Computed values

According to r²SCAN, Mo₂IrRh in P4/mmm, no. 123 (+1.6% biaxial strain in the (001) plane) has a lattice constant a of 3.939 Å, a lattice constant c of 3.843 Å, a density of 13.56 g/cm³, a mean distance to the nearest neighbour of 2.751 Å, a shortest distance from Mo to its first shell of neighbours of 2.751 Å and a longest distance from Mo to its first shell of neighbours of 2.785 Å.

At the r²SCAN level, Hf₃Pd in P4/mmm, no. 123 shows a lattice constant a of 3.235 Å, a lattice constant c of 7.615 Å, a density of 13.38 g/cm³ and a mean distance to the nearest neighbour of 2.925 Å.

According to r²SCAN, TiRh₂Ge₂ in I4/mmm, no. 139 (+2% biaxial strain in the (001) plane) has a lattice constant a of 4.025 Å, a lattice constant c of 10.02 Å, a density of 8.157 g/cm³, a mean distance to the nearest neighbour of 2.523 Å, a shortest distance from Ti to its first shell of neighbours of 3.081 Å and a longest distance from Ti to its first shell of neighbours of 3.214 Å.

At the r2SCAN+D3(BJ) level, BiAlSb₂S₆ in R3m, no. 160 shows a lattice constant a of 3.801 Å, a lattice constant c of 55.43 Å, a density of 4.827 g/cm³ and a mean distance to the nearest neighbour of 2.623 Å.

According to r²SCAN, ordered Ga₀.₅Al₁.₅PBi in R3m, no. 160 has a lattice constant a of 4.178 Å, a lattice constant c of 41.17 Å, a density of 5.048 g/cm³, a mean distance to the nearest neighbour of 2.490 Å, a shortest distance from Ga to its first shell of neighbours of 2.500 Å and a longest distance from Ga to its first shell of neighbours of 2.733 Å.

According to r2SCAN+rVV10, GeBi₂Te₄ in R3̄m, no. 166 (-0.5% uniaxial strain along [0001]) has a lattice constant a of 4.338 Å, a lattice constant c of 41.77 Å, a density of 7.328 g/cm³, a mean distance to the nearest neighbour of 3.027 Å, a shortest distance from Bi to its first shell of neighbours of 3.049 Å and a longest distance from Bi to its first shell of neighbours of 3.258 Å. In the lab, unstrained GeBi2Te4 (hexagonal, R-3m) shows a density of 7.54 g/cm³ (experimental density). In the lab, unstrained GeBi2Te4 (trigonal, R-3m) shows a = 4.322 Å.

According to r²SCAN, thortveitite-type Cd₂V₂O₇ has a lattice constant a of 7.056 Å, a lattice constant b of 9.064 Å, a lattice constant c of 5.006 Å, a density of 4.669 g/cm³, a mean distance to the nearest neighbour of 1.808 Å and a β of the conventional cell of 102.9 °. Measurements on Cd2V2O7 (C2/m) find a = 7.079, c = 4.976 Å (powder X-ray diffraction, on the paper's own axes).

At the r²SCAN level, Sr2PbSe3 in P-3m1 shows a lattice constant a of 4.421 Å, a lattice constant c of 10.84 Å, a density of 5.606 g/cm³ and a mean distance to the nearest neighbour of 3.125 Å.

According to r²SCAN, Ga₂Al₄N₅P in P3m1, no. 156 has a lattice constant a of 3.233 Å, a lattice constant c of 15.97 Å, a density of 4.003 g/cm³, a mean distance to the nearest neighbour of 1.935 Å, a shortest distance from N to its first shell of neighbours of 1.887 Å and a longest distance from N to its first shell of neighbours of 1.970 Å.

At the r²SCAN level, Zn₂InAl₂ in I4/mmm, no. 139 shows a lattice constant a of 3.982 Å, a lattice constant c of 11.55 Å, a density of 5.432 g/cm³ and a mean distance to the nearest neighbour of 2.623 Å.

At the r²SCAN level, CrIr5 in Cmmm shows a lattice constant a of 3.816 Å, a lattice constant b of 11.46 Å, a lattice constant c of 3.821 Å, a density of 20.13 g/cm³ and a mean distance to the nearest neighbour of 2.679 Å.

At the r²SCAN level, HgP₂ in Pna2₁, no. 33 (+1.5% uniaxial strain along [001]) shows a lattice constant a of 9.834 Å, a lattice constant b of 5.415 Å, a lattice constant c of 5.229 Å, a density of 6.263 g/cm³, a mean distance to the nearest neighbour of 2.289 Å and a shortest distance from P to its first shell of neighbours of 2.179 Å.